Calculated properties

In the lab, Cu3Sn (Cmcm) shows a band gap of 0 eV (metallic, no gap).
Q: What does HSEsol give for Cu3Sn (I4/mmm)?
A: The calculated bandgap is 0.00 eV.

As measured, Si0.4Ge0.6 (alloy, amorphous) has an optical gap of 1.53 eV (film, hydrogenated (about 10 at.% H), E04 gap (absorption 10^4 cm-1), photothermal deflection spectroscopy).
Q: What does hybrid DFT (HSE06) give for Si2Ge3 (Imma)?
A: The calculated bandgap is 0.99 eV.